Simulation summary

C13H10N4O5 (space group C2, monoclinic) by RS-DDH → calculated direct band gap 4.183 eV
ordered Zr0.25Ti0.75Se1.5Te0.5 (space group P3m1, trigonal) by MS-PBEl (remark: doubtful: it includes the strain energy of another functional's geometry) → formation enthalpy -1.09 eV per atom
copper aluminum oxide (space group C2, monoclinic) by r2SCAN (remark: doubtful) → hole eff. mass (directional harmonic avg.) 4.754 mₑ [measured: CuAlO2 (delafossite 3R, R-3m): hole mass 0.9 m_e (single crystal, in the basal plane, 300 K, ARPES)]
Sn2NiAuCu (space group P3m1, trigonal) by PET-OMat-S (machine-learned potential) → isotropic shear modulus μ (Hill approximation) 33.05 GPa, Young's modulus (Voigt–Reuss–Hill average) 89.41 GPa, single-crystal elastic constant C11 145.5 GPa, single-crystal elastic constant C12 90.78 GPa, single-crystal elastic constant C13 64.04 GPa, single-crystal elastic constant C33 182.6 GPa
LaZrPd2Ge2 (space group P-3m1) by PBEsol → formation enthalpy -0.93 eV per atom
Co2TaSc2 (space group Cmmm, orthorhombic) by AM05 → electronic DOS in a window of about ±0.2 eV centered on the Fermi energy 1.176 states/eV per atom
aluminum selenide (space group Pna2_1, orthorhombic), at 3 GPa by PBEsol (remark: doubtful) → electron band mass 0.39 mₑ
CoRu3WSi5 (space group P4mm, tetragonal), +1.2% equibiaxial strain in (001) by r2SCAN → strain perpendicular to the (001) plane -0.910 %
ordered WTe1.75Se0.25 (space group Cm, monoclinic) by TPSS (remark: doubtful: it includes the strain energy of another functional's geometry) → formation enthalpy -0.10 eV per atom
Ti2ZrN3 (space group I4/mmm, tetragonal), -2.25% [110] uniaxial strain by r2SCAN → mean transverse strain ε_trans 0.478 %
rhombohedral graphite (carbon), -1.5% [11-20] uniaxial strain by vdW-DF2 → E_strained − E_unstrained 6.513 meV per atom, σ_uniaxial (tensile > 0) -14.88 GPa
molybdenum trioxide-II (space group P2_1/m, monoclinic), shear strain of +3% between the [100] and [010] directions by HSE06 → calculated energy band gap 3.18 eV [measured: unstrained MoO3 (Pnma): band gap 2.8 eV (powder, diffuse reflectance)]
Fe2Cu3Ge (space group P63/mmc) by PBEsol → 589 nm reflectivity 60.03 %, real part of the complex refractive index at 589 nm 2.697, real part of the complex refractive index at 193 nm 1.450, extinction coefficient at 193 nm 1.971
FeCuBr2I2 (space group P1, triclinic), +2% equibiaxial strain in (010), other strain components zero by r2SCAN → electron band mass 4.87 mₑ
fluorite-type titanium hydride, +2% [110] uniaxial strain by r2SCAN → min. optical phonon freq. at Γ (imag. as negative) 1073 cm^-1
Pt10InPb (space group Pmmm) by PET-MAD-S 1.6 (machine-learned potential) (remark: without LO-TO splitting) → maximum zone-center phonon frequency (no LO-TO splitting) 176 cm^-1
In2VCl5Br (space group I4mm) by r2SCAN → calculated energy band gap 0.00 eV
rock-salt CdTe (space group Fm-3m), +0.75% biaxial strain in the (110) plane by r2SCAN → calculated energy band gap 0.00 eV [measured: unstrained CdTe (phase not stated): band gap 1.5 eV (bulk crystal)]
Mg2VO3 (space group Immm), +2% uniaxial strain along [010] by N12-SX → calculated energy band gap 3.28 eV
InK2H5 (space group P4/mmm, tetragonal) by vdW-DF3-opt1 → formation enthalpy -0.11 eV per atom
RuIr6Ni (space group P4/mmm) by SevenNet-0 (machine-learned potential) (remark: without LO-TO splitting) → maximum zone-center phonon frequency (no LO-TO splitting) 186 cm^-1
ordered Ti0.5Zr0.5O2 (space group C2/m, monoclinic), -1.5% [001] uniaxial strain by r2SCAN → photon energy at which the absorption coefficient reaches 10 μm⁻¹ 3.838 eV, 589 nm reflectivity 15.45 %, real part of the complex refractive index at 589 nm 2.295, extinction coefficient at 589 nm 0.000, real part of the complex refractive index at 193 nm 2.290, extinction coefficient at 193 nm 1.128 [measured: Ti0.5Zr0.5O2 (Pbcn): refractive index 2.2 (film, at 500 nm)]
Zr4O2SbS (space group P-6m2) by r2SCAN → atomic volume 16.2 Å³/atom
Mn3Sn (space group Fm-3m) by BEEF-vdW (remark: not the ground state) → atomic volume 14.6 Å³/atom [measured: Mn3Sn (P63/mmc): volume 15.77 Å³/atom (diffraction)]